{"formula": "Zr2TaNbO8F2", "sg": "P2", "case": "biaxially strained by +1.5% in the (001) plane", "xc": "PBEsol", "energy relative to the unstrained cell [meV/atom]": 5.671, "mean in-plane stress, positive in tension [GPa]": 4.478}
{"formula": "K2BiO3F", "sg": "I4mm", "xc": "SevenNet-0 (machine-learned potential)", "volume [Å³ per atom]": 17.9}
{"formula": "Au2ZnSiS4", "sg": "Pmn2_1", "xc": "optB88-vdW", "computed smallest direct gap [eV]": 1.524}
{"formula": "CsPbInCl6", "sg": "P312", "xc": "LDA", "volume [Å³ per atom]": 33.5}
{"formula": "Ta2HfW3", "sg": "Cmmm", "case": "on the lattice of Ta2NbW3", "xc": "HSE06", "computed band gap [eV]": 0.00}
{"formula": "TeCl3", "sg": "Cm", "case": "at 2 GPa", "xc": "HSE06+D3", "computed band gap [eV]": 3.68}
{"formula": "SiC2N4", "sg": "Pn-3m", "xc": "HSE06+BSE", "binding energy of the lowest direct exciton [eV]": 2.045, "energy of the lowest bright exciton [eV]": 4.218, "refractive index at 589 nm with excitons": 1.738}
{"formula": "MnCuAl", "sg": "P4/nmm", "xc": "PBEsol", "elastic constant C33 [GPa]": 195.2, "elastic constant C44 [GPa]": 148.3, "Poisson's ratio (Hill average)": 0.285, "longitudinal speed of sound in a polycrystal [km/s]": 6.570, "transverse speed of sound in a polycrystal [km/s]": 3.603, "elastic Debye temperature [K]": 527.3}
{"formula": "Sr3Al2P4", "sg": "C2/c", "xc": "MACE-MPA-0 (machine-learned potential)", "volume [Å³ per atom]": 25.0}
{"formula": "Mo2InGaO6", "sg": "Pm", "xc": "BEEF-vdW", "density of states within about 0.2 eV of the Fermi level [states/eV per atom]": 0.301, "largest spin moment on one atom [μB]": 2.110}
{"formula": "In2TeS", "sg": "Pmn2_1", "xc": "LDA", "transverse speed of sound in a polycrystal [km/s]": 1.759, "elastic Debye temperature [K]": 194.4}
{"formula": "Ca3Ag2Al", "sg": "P4/mmm", "xc": "PBEsol", "remark": "without LO-TO splitting", "highest zone-center phonon [cm⁻¹]": 221}
{"formula": "SrCO3", "sg": "R3m", "case": "-1% uniaxial strain parallel to [1-100]", "xc": "HSE06", "volume [Å³ per atom]": 13.1, "measured": "unstrained SrCO3 (Pnma): volume = 12.84 Å³/atom (diffraction)"}
{"formula": "Ca2RhNiZn", "sg": "Cm", "xc": "PBEsol", "volume [Å³ per atom]": 19.0}
{"formula": "Ga2PBi", "sg": "I-42d", "xc": "B3LYP", "computed band gap [eV]": 0.58}
{"formula": "Nb6AlIn2C3", "sg": "Cm", "xc": "PET-MAD-S 1.6 (machine-learned potential)", "formation energy [eV per atom]": -0.55}
{"formula": "Sr2Zn4AlInSi2", "sg": "C2", "xc": "MACE-MPA-0 (machine-learned potential)", "volume [Å³ per atom]": 20.9}
{"formula": "Zn6S2TeSe3", "sg": "P1", "xc": "PBEsol", "volume [Å³ per atom]": 22.1}
{"formula": "Y2CoRu3P4", "sg": "C222", "xc": "PBEsol", "volume [Å³ per atom]": 14.8}
{"formula": "HfIr2Ga", "sg": "I4/mmm", "xc": "PBEsol", "lowest optical phonon at the zone centre (negative if imaginary) [cm⁻¹]": 125.1}
{"formula": "Ba4Ca2HfO8", "sg": "I4/mmm", "xc": "r2SCAN", "hole mass (harmonic mean over directions) [m_e]": 0.922, "highest zone-centre vibration of the computed cell [cm⁻¹]": 577.9}
{"formula": "WMoRu5Cu", "sg": "Amm2", "xc": "PBEsol", "lowest optical phonon at the zone centre (negative if imaginary) [cm⁻¹]": 108.4, "electron-phonon coupling constant λ": 0.391, "electrons' mean free path at 300 K [nm]": 5.354}
{"formula": "marcasite-type RuAs2", "sg": "Pnnm", "case": "+3% uniaxial strain along [001]", "xc": "HSE06", "computed band gap [eV]": 0.86, "measured": "unstrained RuAs2 (Pnnm): band gap = 0.69 eV (powder, temperature-dependent resistivity)"}
{"formula": "Al3As2Sb", "sg": "I-4m2", "case": "biaxially strained by -4.5% in the (001) plane", "xc": "PBEsol", "volume [Å³ per atom]": 23.7}